DFT results

Task: estimate the r2SCAN result for Gd2MgNi2 (space group P4/mbm).
Answer: volume 20.5 Å³/atom

Q: What does r2SCAN give for MgSiF6 (space group P312)?
A: The volume is 10.2 Å³/atom.

Task: estimate the r2SCAN+U+rVV10 result for TiVCl4 (space group P2/c).
Answer: volume 22.2 Å³/atom

Q: What does r2SCAN give for Be4ZrN4 (space group P2/m)?
A: The volume is 8.8 Å³/atom.

Q: What does r2SCAN give for MgB2O4 (space group Ama2)?
A: The volume is 8.0 Å³/atom.

When PdGa (P213) is measured, the volume is 14.68 Å³/atom (295 K, diffraction).
Task: estimate the r2SCAN result for FeSi-type PdGa.
Answer: volume 14.8 Å³/atom

Q: What does r2SCAN give for Li2NbVO4 (space group P63/mmc)?
A: The volume is 9.2 Å³/atom.

Task: estimate the r2SCAN result for Ti3ZnGa3Al3 (space group Amm2).
Answer: volume 15.2 Å³/atom

Q: What does r2SCAN give for Ti3Ru2Rh2Sn4 (space group R-3m)?
A: The volume is 18.9 Å³/atom.

Q: What does r2SCAN give for FePd3 (space group P63/mmc)?
A: The volume is 14.4 Å³/atom.

Task: estimate the r2SCAN+U result for FeZrF6 (space group P-1).
Answer: volume 15.4 Å³/atom

Task: estimate the r2SCAN+rVV10 result for CsMn2SbS (space group I4mm).
Answer: volume 27.1 Å³/atom

Task: estimate the PBE result for Fe2O (space group Pn-3m).
Answer: volume 13.0 Å³/atom

As measured, CaMg2Sb2 (P-3m1) has a volume of 28.51 Å³/atom (diffraction).
Q: What does PBE give for CaMg2Sb2 (space group P-3m1)?
A: The volume is 28.8 Å³/atom.

Q: What does r2SCAN give for K2Mn3FeSb4 (space group Cmme)?
A: The volume is 27.5 Å³/atom.

Task: estimate the r2SCAN+U result for Ba6Cr5SiO16 (space group R32).
Answer: volume 14.5 Å³/atom

Task: estimate the r2SCAN result for KLi4Br5 (space group I-4).
Answer: volume 28.4 Å³/atom

Experimentally, LiF (Fm-3m) has a volume of 8.17 Å³/atom (diffraction).
Q: What does r2SCAN give for LiF (lithium fluoride) (space group R3m)?
A: The volume is 8.0 Å³/atom.

Task: estimate the r2SCAN result for NaMo3Te3 (space group P63/m).
Answer: volume 25.1 Å³/atom

Task: estimate the r2SCAN result for LiSrAuC4 (space group C2).
Answer: volume 17.9 Å³/atom

Q: What does r2SCAN+rVV10 give for BaReO3Cl3 (space group Cc)?
A: The volume is 21.6 Å³/atom.

Task: estimate the r2SCAN+rVV10 result for Tl2TeSe4 (space group C2/m).
Answer: volume 29.1 Å³/atom

Q: What does r2SCAN give for Pr2CoAlO6 (space group C2/m)?
A: The volume is 10.8 Å³/atom.

Q: What does r2SCAN+rVV10 give for PdTcCl6 (space group P-1)?
A: The volume is 22.4 Å³/atom.

Task: estimate the r2SCAN result for La2ZnCoO6 (space group R-3).
Answer: volume 11.6 Å³/atom

In the lab, MgGeO3 (C2/c) shows a volume of 10.88 Å³/atom (293 K, diffraction).
Q: What does r2SCAN+U give for orthorhombic perovskite magnesium metagermanate (non-spin-polarized)?
A: The volume is 9.7 Å³/atom.

Q: What does r2SCAN give for Rh2CdPb2 (space group P4/mbm)?
A: The volume is 19.8 Å³/atom.

Q: What does r2SCAN+U give for Cs4Fe3F13 (space group P2/m)?
A: The volume is 17.8 Å³/atom.

Task: estimate the r2SCAN+U result for NaAlCrF6 (space group Pc).
Answer: volume 11.8 Å³/atom

Task: estimate the r2SCAN+rVV10 result for NbOBr3 (space group P-421m).
Answer: volume 26.0 Å³/atom

Task: estimate the r2SCAN result for NdYOs3Si3 (space group P4/nmm) (non-spin-polarized).
Answer: volume 18.1 Å³/atom

Q: What does PBE give for Cs2MgPb4 (space group Imm2)?
A: The volume is 53.1 Å³/atom.